Calculated properties

stishovite (silica) (space group P4<sub>2</sub>/mnm, No. 136)
functional: BKS (force field)
atomic volume: 7.6 Å3/atom
experiment: volume = 7.75 Å³/atom (diffraction)